| Formula | Symmetry | System | experiment | Functional | Remark | Result |
|---|---|---|---|---|---|---|
| Ag2Cu3CoSn2 | No. 6 | - | - | DFT (PBEsol) | - | volume 14.9 Å³/atom |
| MoAu4 | No. 139 | - | - | r2SCAN+SOC | - | density of states within about 0.2 eV of the Fermi level 0.443 states/eV per atom |
| CdP2 | No. 33 | at 1 GPa | - | vdW-DF-cx | - | mean electron effective mass 0.50 m_e |
| EuPt | No. 63 | - | - | r2SCAN meta-GGA | - | net magnetic moment 3.43 μB/atom |
| C6H10BrNPbS2 | No. 2 | - | - | PET-OMAD-S+D3(BJ) (machine-learned potential) | - | formation energy -0.24 eV/atom |
| Ag2ZnF4 | No. 39 | - | - | HSE06 hybrid DFT | - | calculated band gap 2.80 eV |
| YPtAlGe | No. 63 | (001)-plane biaxial strain: -1.5% | - | BEEF-vdW | - | volume 19.4 Å³/atom |
| Cr2SSe2 | R-3m | - | - | r2SCAN+rVV10 | doubtful: the gap is so narrow that the bands may be inverted | hole mass (harmonic mean over directions) 0.505 m_e |
| MoN | No. 139 | in the CrN lattice | - | GAM | - | density of states within about 0.4 eV of the Fermi level 0.764 states/eV per atom |
| Sc8BiSbTe6 | No. 42 | - | - | HISS | - | density of states within about 0.4 eV of the Fermi level 0.395 states/eV per atom |
| HfS | No. 194 | - | - | SevenNet-0 (machine-learned potential) | - | formation energy -1.40 eV/atom |
| Pb2BiTaO6 | No. 123 | - | - | MACE-MPA-0 (machine-learned potential) | - | lowest optical phonon at the zone centre (negative if imaginary) -248.4 cm⁻¹ |
| Fe5WSi4 | No. 123 | - | - | HSE06 hybrid DFT | - | volume 10.5 Å³/atom |
| Ga5Al3Te3Se5 | No. 156 | - | - | r2SCAN+D3(BJ) | - | volume 26.9 Å³/atom |
| Cd5MgSe4Te2 | No. 156 | +0.8% strain applied along the [11-20] axis | - | DFT (PBEsol) | - | volume 29.9 Å³/atom |
| NiIr5 | No. 65 | (001)-plane biaxial strain: -1% | - | DFT (PBEsol) | - | volume 13.4 Å³/atom |
| K2PdHg2Cl8 | No. 12 | - | - | r2SCAN meta-GGA | doubtful | mean electron effective mass 1.68 m_e |
| Cs2Sr2PAs | No. 99 | - | - | PET-OMAD-S (machine-learned potential) | - | bulk modulus 19 GPa |
| LaNbS4 | No. 88 | - | - | DFT (PBEsol) | - | lowest optical phonon at the zone centre (negative if imaginary) 40.60 cm⁻¹ |
| YS | P63/mmc | started as NiAs type | - | r2SCAN meta-GGA | - | formation energy -2.16 eV/atom |
| enargite-type Cu3PSe4 | - | - | optical gap = 1.4 eV (at room temperature, by diffuse reflectance, on a powder) | HSE06 hybrid DFT | - | calculated band gap 1.13 eV |
| Cu2PbSeS2 | No. 9 | - | - | PET-OMAD-S (machine-learned potential) | without LO-TO splitting | highest zone-center phonon frequency 301 cm-1 |
| CdO | No. 221 | - | - | WC | - | density of states within about 0.2 eV of the Fermi level 0.286 states/eV per atom; mean Fermi velocity 1.595 10⁵ m/s |
| In2Zr2Se3S3 | Pm | +1% biaxial strain in the (001) plane | - | PET-OMat-S (machine-learned potential) | - | volume 26.5 Å³/atom |
| KScSe2 | No. 127 | - | - | HSE06 hybrid DFT | - | calculated band gap 1.78 eV |
| Sn2Te3 | No. 166 | (0001)-plane biaxial strain: +3% | - | rVV10 | doubtful | energy relative to the unstrained cell 5.420 meV/atom |
| D022 TaPd3 | No. 139 | +1% biaxial strain parallel to (110), zero out-of-plane strain | - | DFT (PBEsol) | - | density of states within about 0.2 eV of the Fermi level 0.364 states/eV per atom; mean Fermi velocity 5.211 10⁵ m/s; energy relative to the unstrained cell 4.719 meV/atom; mean in-plane stress, positive in tension 5.313 GPa |
| Cd2HgZnS4 | No. 6 | (001)-plane biaxial strain: +1.5% | - | DFT-LDA | - | volume 23.3 Å³/atom |
| Hf3Si3N8 | C2 | - | - | DFT (PBEsol) | - | calculated band gap 1.73 eV |
| Fe4Co2PtNi3 | Amm2 | at 9 GPa | - | DFT (PBEsol) | - | net magnetic moment 1.51 μB/atom |
| SnGeS4 | P-42c | - | - | r2SCAN0 | - | calculated band gap 3.23 eV |
| CdPb2SnTe3S | Pm | - | - | r2SCAN meta-GGA | - | mean distance from the Cd site to its 6 nearest neighbours 3.094 Å |